First-principles data

* La₃Sn (space group I4̄), no spin: DFT (r2SCAN) cell volume per atom 35 Å³/atom; vs measured: La3Sn (Pm-3m): volume 33.65 Å³/atom (diffraction)
* Ni₃NbO₆ (space group P3̄m1): r²SCAN+U cell volume per atom 11 Å³/atom